Compound  Space group  Case  Theory  Remark  Result  experiment
monoclinic ScZrFeGe₂  C2/m, No. 12  -  r2SCAN+rVV10  -  atomic volume 17 Å³ per atom  -
monoclinic TiSn₃S₃Se₅  Pm, No. 6  -  PET-OMat-S+D3(BJ) (machine-learned potential)  -  bulk elastic modulus 34 GPa  -
monoclinic MgPb₄Se₅  C2/m, No. 12  Ga substituting for Pb (GaPb) (site 1 of 2), on 1 of 12 sublattice sites  rev-vdW-DF2  doubtful  net spin magnetization integrated over the cell 0.401 μ_B; highest spin moment of any atom 0.089 μ_B  -
trigonal Li₂PtBr₆  P-31m, No. 162  two-dimensional (2D) nanosheet, thickness of 3 layers  HSE06+D3  -  cleavage energy E_cl 0.1 J m-2  -
tetragonal Rh₅Pt₄  I4/mmm, No. 139  -  MS1  -  near-Fermi-level density of states (DOS, window half-width ≈ 0.2 eV) 1.542 states/eV per atom  -
LaPd7  Fm-3m  Y substituting for La, 1 in 4  DFT-r2SCAN  -  substitution energy E_sub -0.3 eV  -
monoclinic RbInPo  P2₁/m, No. 11  -  DFT-r2SCAN  -  atomic volume 42 Å³ per atom  -
triclinic TlGeF₂Br  P-1, No. 2  neutral Tl-site vacancy (VTl), vs. pure elements, 30 atoms/cell  r2SCAN+rVV10  -  formation enthalpy 2.6 eV  -
triclinic Sb₂InS₄Cl  P-1, No. 2  -  DFT-r2SCAN  -  atomic volume 24 Å³ per atom  Sb2InS4Cl (C2/m): volume = 24.32 Å³/atom (293 K, diffraction)
Heusler TaCo₂Al  -  Sn substituting for Ta (SnTa), on 1 of 8 sublattice sites  DFT-r2SCAN  -  near-Fermi-level density of states (DOS, window half-width ≈ 0.4 eV) 0.221 states/eV per atom; spin polarization near the Fermi level 94.93 %; net spin magnetization integrated over the cell 15 μ_B; highest spin moment of any atom 1.200 μ_B  -
tetragonal SrCuF₄  I4/mcm, No. 140  -  DFT-PBEsol  -  highest spin moment of any atom 0.709 μ_B  -
monoclinic Mg₅NiO₆  C2/m, No. 12  neutral O-site vacancy (VO) (site 1 of 2), 36 atoms per supercell  DFT-PBEsol  -  net spin magnetization integrated over the cell 5.99 μ_B; highest spin moment of any atom 1.523 μ_B  -
monoclinic Ca₂Au₂Al  C2/c, No. 15  (100) surface plane, film thickness 19.7 Å  DFT-HSE06  -  near-Fermi-level density of states (DOS, window half-width ≈ 0.2 eV) 0.440 states/eV per atom  -
trigonal HfSnSe₄  P-3m1, No. 164  Ga substituting for Sn (GaSn), on 1 of 6 sublattice sites  DFT-PBEsol  doubtful: the moment doesn't fit the electron count, so bands are partly filled on this k-mesh  net spin magnetization integrated over the cell 0.753 μ_B; highest spin moment of any atom 0.122 μ_B  -
hexagonal Ba₂TlPCl₂  P-6m2, No. 187  (11-20) surface plane, film thickness 4.4 Å  DFT (LDA)  -  IP 3.2 eV  -
hexagonal Y₂RuFe₃  P6₃/mmc, No. 194  (10-10) surface plane, film thickness 13.1 Å  DFT-PBEsol  -  work function 3.0 eV  -
cubic Hf₃VC₄  Pm-3m, No. 221  Y substituting for Hf (Y_{Hf}), on 1 of 12 sublattice sites  PET-OMat-S (machine-learned potential)  -  substitution energy E_sub 2.3 eV  -
monoclinic Hf₂Ta₃Nb₃C₈  C2/m, No. 12  N substituting for C (NC) (next to 1 Hf, 2 Nb and 3 Ta), doped with 6.25% nitrogen  DFT-PBEsol  -  near-Fermi-level density of states (DOS, window half-width ≈ 0.4 eV) 0.307 states/eV per atom  -
Sc3HfC2S2  P3m1  -  HISS  -  near-Fermi-level density of states (DOS, window half-width ≈ 0.2 eV) 0.208 states/eV per atom  -
monoclinic TiMo₂S₆  Cm, No. 8  two-dimensional (2D) nanosheet, 1 monolayer  HISS  -  calculated minimum direct band gap 0.731 eV  -
Nb8MoRh7  I4mm  middle pair  DFT-HSE06  -  near-Fermi-level density of states (DOS, window half-width ≈ 0.4 eV) 0.717 states/eV per atom  -
trigonal Pt₅S₅Se₄Te  P3m1, No. 156  neutral Se-site vacancy (VSe) (site 4 of 4), 45 atoms per supercell  r2SCAN+D3(BJ)  -  near-Fermi-level density of states (DOS, window half-width ≈ 0.4 eV) 0.272 states/eV per atom  -
ZrTaC2  P4/nmm  (100) surface, 9.6 Å film  HISS  doubtful  near-Fermi-level density of states (DOS, window half-width ≈ 0.2 eV) 0.315 states/eV per atom  -
Pt2AgB  R3m  (11-20) surface, 4.5 Å film  DFT-HSE06  doubtful: it includes the strain energy of another functional's geometry  surface energy per unit area 1.4 J m-2  -